Calculated properties

Compound  Space group  Case  observed  Method  Remark  Result
Mg2V3O8  C2/m, monoclinic  (001) plane strained biaxially by +3%  -  HSE  -  largest spin moment on one atom 0.988 μB; energy relative to the unstrained cell 11.96 meV/atom; mean in-plane stress, positive in tension 6.152 GPa
K2VCl3F  Immm, orthorhombic  moments aligned ferromagnetically  -  optB88-vdW  -  largest spin moment on one atom 2.699 μB
MgMnSn2O6  R3  -  -  GGA-PBEsol  -  largest spin moment on one atom 4.200 μB
V2MoO6  P-31m, trigonal  -  -  HSE  -  largest spin moment on one atom 1.580 μB
cuprous ferrite (CuFeO2)  C2/m, monoclinic  (001) plane strained biaxially by +2.4%  unstrained CuFeO2 (C2/m): ordered moment = 4.17 μB (for Fe, 4 K, neutron powder diffraction)  HSEsol  -  largest spin moment on one atom 4.187 μB
LiLa2FeO6  R-3, rhombohedral  uniaxially strained by +1.5% along [0001], zero transverse strain  -  mBJ  not the ground state  largest spin moment on one atom 2.415 μB
manganese telluride (MnTe)  I4/m, tetragonal  -  MnTe (NiAs type, P63/mmc): ordered moment = 5 μB (for Mn)  HSE  -  largest spin moment on one atom 4.571 μB
MnNiGe  P6_3/mmc, hexagonal  spin spiral with a rotation angle of 90°  -  rVV10  -  largest spin moment on one atom 2.793 μB
NiRhF6  R-3, rhombohedral  -  -  r²SCAN  -  largest spin moment on one atom 1.834 μB
copper molybdate (CuMoO4)  Cmcm, orthorhombic  +0.8% [100] uniaxial strain  -  r²SCAN  -  largest spin moment on one atom 0.689 μB; energy relative to the unstrained cell 0.430 meV/atom; uniaxial stress, positive in tension 1.428 GPa
Gd2CN2O2  P-3m1, trigonal  (0001) plane strained biaxially by +1.6%  -  optB86b-vdW+U+SOC  -  largest spin moment on one atom 6.803 μB; largest orbital moment on one atom, in size 0.008 μB
NiTa2Br12  P-1, triclinic  -  -  PBEsol+SOC  -  largest spin moment on one atom 1.297 μB; largest orbital moment on one atom, in size 0.111 μB
MnCo2B4  Immm, orthorhombic  parallel spins  -  rMS-RPBEl  -  largest spin moment on one atom 1.681 μB
MgMnF6  Fm-3m, cubic  spin spiral with a rotation angle of 90°  -  HSE12  -  largest spin moment on one atom 2.520 μB
LaCmBr3Cl3  P-6, hexagonal  -  -  MVS  -  largest spin moment on one atom 6.575 μB
BaLaNiSbO6  Cm, monoclinic  -  -  GGA-PBEsol  -  largest spin moment on one atom 1.542 μB
BaTi2AlO6  Cm, monoclinic  +2% [001] uniaxial strain  -  HSE  -  largest spin moment on one atom 0.884 μB
Zr3CrSe8  P-3m1, trigonal  -  -  HSE  -  largest spin moment on one atom 3.088 μB
trirutile nickel tantalate  -  -  ordered moment = 1.93 μB (tri-rutile, for Ni, 2 K, neutron powder diffraction)  GGA-PBEsol  -  largest spin moment on one atom 1.538 μB
AgCrTe2  Cm, monoclinic  -  -  GGA-PBEsol  not the ground state  largest spin moment on one atom 2.724 μB
oxygen (O)  P4_12_12, tetragonal  P = 4 GPa  -  SCAN+rVV10  -  largest spin moment on one atom 0.837 μB
CdCr2Si2O8  P-3c1, trigonal  -  -  PBE+U  -  largest spin moment on one atom 2.880 μB
O3-lithium chromium oxide  -  antiferromagnetic order between adjacent (10-11) planes  LiCrO2 (R-3m): ordered moment = 2.68 μB (for Cr, neutron diffraction)  PBE0  -  largest spin moment on one atom 2.841 μB
wolframite-type manganese molybdate  -  -2.25% biaxial (001) strain at constant perpendicular cell length  -  MS-PBEl  -  largest spin moment on one atom 4.337 μB; energy relative to the unstrained cell 8.338 meV/atom; mean in-plane stress, positive in tension -5.523 GPa